{"compound": "RhSn2", "space_group": "Fm-3m", "system": "-2% biaxial strain in the (001) plane", "experimental value": "unstrained RhSn2 (I4/mcm): volume = 19.37 Å³/atom (diffraction)", "method": "DFT (r2SCAN)", "volume [Å³/atom]": 20.9}
{"compound": "Al1 Ir1 Ti1 W1", "space_group": "#216", "method": "MS2", "volume [Å³/atom]": 14.8}
{"compound": "BaIn2O4", "space_group": "Fd-3m", "system": "at 4.5 GPa", "experimental value": "BaIn2O4 (P21/c) at ambient pressure: volume = 14.68 Å³/atom (diffraction)", "method": "DFT (PBEsol)", "volume [Å³/atom]": 15.4}
{"compound": "H4 K1 Pt2 Rb3", "space_group": "#115", "system": "-2.4% uniaxial strain along [100]", "method": "DFT (PBEsol)", "volume [Å³/atom]": 25.1}
{"compound": "Cu1 Hf1 Mo1 Ti1", "space_group": "#216", "method": "MS1", "volume [Å³/atom]": 16.0}
{"compound": "cubic Cs2AgTlCl6", "method": "DFT (r2SCAN)", "volume [Å³/atom]": 29.8}
{"compound": "Ca4 Zn1", "space_group": "#139", "method": "SevenNet-0 (machine-learned potential)", "volume [Å³/atom]": 35.2}
{"compound": "P1 S1", "space_group": "#15", "system": "at 2 GPa", "experimental value": "P1 S1 (C2/c) at ambient pressure: volume = 23.57 Å³/atom (diffraction)", "method": "r2SCAN+D3(BJ)", "volume [Å³/atom]": 20.7}
{"compound": "Cu1 La1 Se2", "space_group": "#166", "experimental value": "Cu1 La1 Se2 (P21/c): volume = 23.06 Å³/atom (diffraction)", "method": "DFT-LDA", "volume [Å³/atom]": 31.6}
{"compound": "Au4 Ti1", "space_group": "#87", "system": "-1.5% uniaxial strain along [100]", "method": "DFT (PBEsol)", "volume [Å³/atom]": 16.5}
{"compound": "ordered Mg0.5Hg0.5Se", "space_group": "#115", "system": "+3.6% biaxial strain in the (001) plane", "method": "WC", "volume [Å³/atom]": 27.8}
{"compound": "CoInSi", "space_group": "P21/m", "system": "+1% biaxial strain in the (010) plane", "method": "DFT (r2SCAN)", "volume [Å³/atom]": 15.5}
{"compound": "Au2 Ba3 Cl2 O4 Sr1", "space_group": "#8", "method": "SevenNet-l3i5 (machine-learned potential)", "volume [Å³/atom]": 25.7}
{"compound": "Fe1 Pd5 Ru2", "space_group": "#139", "method": "hybrid DFT (HSE06)", "remark": "not the ground state; doubtful", "volume [Å³/atom]": 14.7}
{"compound": "SrHfO3", "space_group": "R-3", "system": "-1% biaxial strain in the (0001) plane", "method": "DFT (PBEsol)", "volume [Å³/atom]": 14.4}
{"compound": "Au1 H2 Li1", "space_group": "#166", "system": "-3% uniaxial strain along [0001]", "method": "DFT (r2SCAN)", "volume [Å³/atom]": 10.5}
{"compound": "ZrFe5", "space_group": "F-43m", "system": "at 5 GPa", "method": "r2SCAN+rVV10", "volume [Å³/atom]": 13.0}
{"compound": "Au3In4", "space_group": "R-3m", "method": "DFT (r2SCAN)", "volume [Å³/atom]": 22.8}
{"compound": "Pd3 Sn1", "space_group": "#166", "experimental value": "Pd3 Sn1 (Pm-3m): volume = 15.71 Å³/atom (diffraction)", "method": "DFT (r2SCAN)", "volume [Å³/atom]": 16.0}
{"compound": "BeO", "space_group": "P42/mnm", "experimental value": "volume = 6.97 Å³/atom (diffraction)", "method": "DFT-LDA", "volume [Å³/atom]": 7.0}
{"compound": "Hf1 Ni1 Rh1 Sn1", "space_group": "#216", "method": "DFT (PBEsol)", "volume [Å³/atom]": 15.9}
{"compound": "CsRb3K2As2", "space_group": "P3m1", "system": "at 3 GPa", "method": "hybrid DFT (HSE06)", "volume [Å³/atom]": 35.7}
{"compound": "Ag1 Cu1 Zn2", "space_group": "#119", "method": "PET-OMat-S (machine-learned potential)", "volume [Å³/atom]": 14.6}
{"compound": "CsInSe2", "space_group": "C2/c", "method": "optB88-vdW", "volume [Å³/atom]": 37.0}